With GFN1-xTB (tight binding), we obtain for W3MoSe12 in P4 (at 1 GPa) a cell volume per atom of 25.5 Å³ per atom. Calculations on orthorhombic LiNa5S6 in Amm2 (P = 1 GPa) with PET-OMat-S+D3(BJ) (machine-learned potential) yield a cell volume per atom of 19.8 Å³ per atom. Calculations on fluorite-type RuO2 with DFT (r2SCAN) yield a cell volume per atom of 9.2 Å³ per atom. Experimentally, RuO2 (P42/mnm) has a volume of 10.46 Å³/atom (diffraction). With DFT-PBEsol, we obtain for trigonal Ni4Co3Ge4 in P3m1 a cell volume per atom of 11.9 Å³ per atom. With SevenNet-l3i5+D3(BJ) (machine-learned potential), we obtain for hexagonal SnCs4PI3 in P-6m2 (uniaxially strained by +1% along [0001]) a cell volume per atom of 54.4 Å³ per atom. Calculations on C14 ZrMn2 in P63/mmc (spins ferromagnetic) with vdW-DF-cx yield a cell volume per atom of 13.8 Å³ per atom. Calculations on orthorhombic TiZrPb2O6 in Pmm2 (under biaxial strain of +4.5% in the (001) plane) with SevenNet-0 (machine-learned potential) yield a cell volume per atom of 14.5 Å³ per atom. With PBE+D3(BJ), we obtain for monoclinic GaSb3STe2Se3 in Cm a cell volume per atom of 27.2 Å³ per atom. With DFT-PBE, we obtain for monoclinic AuNi in C2/m (under biaxial strain of -3% in the (100) plane) a cell volume per atom of 13.9 Å³ per atom. Calculations on hexagonal SnSb in P-6m2 with PET-OMAD-S (machine-learned potential) yield a cell volume per atom of 26.2 Å³ per atom. In experiments on SnSb (Fm-3m), the volume is 28.79 Å³/atom (diffraction). Calculations on orthorhombic MoZr3N4 in Cmmm (P = 3 GPa) with DFT-PBEsol yield a cell volume per atom of 11.2 Å³ per atom. With MACE-MPA-0+D3(BJ) (machine-learned potential), we obtain for tetragonal LuLi2Cl5 in I4/m (uniaxially strained by -2.25% along [110]) a cell volume per atom of 23.1 Å³ per atom. With DFT-PBEsol, we obtain for tetragonal Hf2N2O in I4/mmm a cell volume per atom of 17.0 Å³ per atom. With DFT (r2SCAN), we obtain for hexagonal antiperovskite SbBa3N in P63/mmc a cell volume per atom of 33.3 Å³ per atom. With DFT-PBEsol, we obtain for NaCl-type SrTe a cell volume per atom of 36.2 Å³ per atom. With vdW-DF-cx, we obtain for MnTe in R-3m a cell volume per atom of 23.3 Å³ per atom. When MnTe (P63/mmc) is measured, the volume is 25.20 Å³/atom (diffraction). Calculations on Mn3SnC in R-3m with DFT-PBE yield a cell volume per atom of 12.1 Å³ per atom. Calculations on orthorhombic SnCuAg2 in Pmn2_1 (P = 8 GPa) with CHGNet 0.3.0 (machine-learned potential) yield a cell volume per atom of 16.6 Å³ per atom. With DFT-PBEsol, we obtain for trigonal InLiSeTe in P3m1 a cell volume per atom of 24.2 Å³ per atom. Calculations on orthorhombic Ni2Pt in Immm (uniaxially strained by -1% along [100]) with DFT-PBEsol yield a cell volume per atom of 12.0 Å³ per atom. Calculations on monoclinic AgAl in C2/m (under biaxial strain of -1% in the (100) plane) with EAM (force field) yield a cell volume per atom of 16.5 Å³ per atom. When unstrained AgAl (R-3m) is measured, the volume is 17.18 Å³/atom (diffraction). Calculations on monoclinic AlVScAs in Pm with PET-OMat-S (machine-learned potential) yield a cell volume per atom of 17.0 Å³ per atom. With PET-MAD-S 1.6 (machine-learned potential), we obtain for Sc2LuAlO6 in P-6m2 (at 1.5 GPa) a cell volume per atom of 11.8 Å³ per atom. Calculations on monoclinic V3TiO8 in Cm (under biaxial strain of -2.4% in the (001) plane) with PET-OMat-S (machine-learned potential) yield a cell volume per atom of 11.9 Å³ per atom.